Calculated properties

Calculations on I2Mo (space group #64) with HSE06 (remark: it relaxed far from the starting structure) yield an atomic volume of 39 Å³/atom. In experiments on it, the volume is 34.64 Å³/atom (diffraction).

Calculations on PbRh (space group #191) with vdW-DF2 yield an atomic volume of 24 Å³/atom. In the lab, it shows a volume of 20.61 Å³/atom (diffraction).

Calculations on Nd4InSbS9 (space group P43212) with PBE yield an atomic volume of 25 Å³/atom. Experiment gives Nd4InSbS9 (P43212) a volume of 23.53 Å³/atom (293 K, diffraction).

With B3LYP, we obtain for Pb3Bi(PO4)3 (space group Cc) an atomic volume of 16 Å³/atom.

With vdW-DF-cx, we obtain for melilite-type CdGe2OS6Sr2 an atomic volume of 24 Å³/atom.

With HSE06+D3, we obtain for YAG (Al5O12Y3) (space group #230) an atomic volume of 11 Å³/atom. In the lab, Al5O12Y3 (Ia-3d) shows a volume of 10.82 Å³/atom (296 K, diffraction).

Calculations on Ba2CuO6Te (space group #12) with revTPSS yield an atomic volume of 14 Å³/atom. Experimentally, Ba2CuO6Te (I4/m) has a volume of 13.50 Å³/atom (diffraction).

With PBE, we obtain for beta-Cl4Se (remark: it relaxed far from the starting structure) an atomic volume of 36 Å³/atom. Experimentally, it has a volume of 27.18 Å³/atom (diffraction).

Calculations on 1T-VSe2 (space group P-3m1) with optB88-vdW yield an atomic volume of 20 Å³/atom.

With B3LYP, we obtain for europium iron garnet (Eu3Fe5O12) an atomic volume of 12 Å³/atom. Experiment gives it a volume of 12.20 Å³/atom (diffraction).

Calculations on wurtzite InN (space group #186) with BEEF-vdW yield an atomic volume of 16 Å³/atom. Experiment gives it a volume of 15.39 Å³/atom (diffraction).

With RPBE, we obtain for C15 Laves phase CeIr2 an atomic volume of 19 Å³/atom.

With revPBE, we obtain for Co3Lu (space group #166) an atomic volume of 14 Å³/atom.

Calculations on AsCu4KS4 (space group #4) with LAK yield an atomic volume of 21 Å³/atom. As measured, it has a volume of 19.65 Å³/atom (293 K, diffraction).

Calculations on wittichenite BiCu3S3 with PBEsol (remark: it relaxed far from the starting structure) yield an atomic volume of 18 Å³/atom. Experimentally, it has a volume of 19.26 Å³/atom (diffraction).

With MS2, we obtain for SmBiW2O9 (space group Pnma) an atomic volume of 14 Å³/atom. In experiments on it, the volume is 14.09 Å³/atom (293 K, diffraction).

With LDA, we obtain for La10OSe14 (space group #142) an atomic volume of 25 Å³/atom. Measurements on La10OSe14 (I41/acd) find a volume of 26.52 Å³/atom (153 K, diffraction).

Calculations on MnO3Si clinopyroxene with vdW-DF3-opt2 yield an atomic volume of 12 Å³/atom. Measurements on it find a volume of 11.39 Å³/atom (diffraction).

Calculations on AsNb2Rb3Se11 (space group #9) with HSE06 yield an atomic volume of 31 Å³/atom. As measured, it has a volume of 29.12 Å³/atom (diffraction).

With vdW-DF2, we obtain for double perovskite BiCl6Cs2Na an atomic volume of 34 Å³/atom. Experiment gives it a volume of 31.87 Å³/atom (298 K, diffraction).

Calculations on B11Ba4FO20 (space group #36) with PBEsol yield an atomic volume of 12 Å³/atom. In the lab, it shows a volume of 12.04 Å³/atom (296 K, diffraction).

Calculations on polydymite (Ni3S4) with HSE06 yield an atomic volume of 16 Å³/atom. Experiment gives it a volume of 15.10 Å³/atom (diffraction).

With HSEsol, we obtain for B1 LaSe an atomic volume of 27 Å³/atom. When it is measured, the volume is 27.60 Å³/atom (diffraction).

Calculations on Nd10OSe14 (space group #142) with HSE06 yield an atomic volume of 26 Å³/atom. In the lab, Nd10OSe14 (I41/acd) shows a volume of 25.10 Å³/atom (293 K, diffraction).

With PBEsol, we obtain for trirutile-type NiO6Ta2 an atomic volume of 11 Å³/atom. Measurements on it find a volume of 11.33 Å³/atom (diffraction).

Calculations on CuLaOS (space group #129) with RPBE yield an atomic volume of 18 Å³/atom. In experiments on it, the volume is 17.00 Å³/atom (diffraction).

Calculations on Cu12S13Sb4 (space group #217) with HSEsol yield an atomic volume of 19 Å³/atom. In experiments on Cu12S13Sb4 (I-43m), the volume is 19.00 Å³/atom (295 K, diffraction).

Calculations on β-CN2Sr with BEEF-vdW yield an atomic volume of 18 Å³/atom. As measured, it has a volume of 17.12 Å³/atom (293 K, diffraction).

With rVV10, we obtain for FePS3 (space group C2/m) an atomic volume of 20 Å³/atom. When it is measured, the volume is 19.73 Å³/atom (diffraction).

Calculations on AgBiBr6Cs2 double perovskite with SCAN yield an atomic volume of 36 Å³/atom.

With AM05, we obtain for alabandite (MnS) an atomic volume of 25 Å³/atom. In experiments on MnS (Fm-3m), the volume is 17.82 Å³/atom (diffraction).

With revPBE, we obtain for eskolaite (Cr2O3) an atomic volume of 10 Å³/atom. When it is measured, the volume is 9.64 Å³/atom (298 K, diffraction).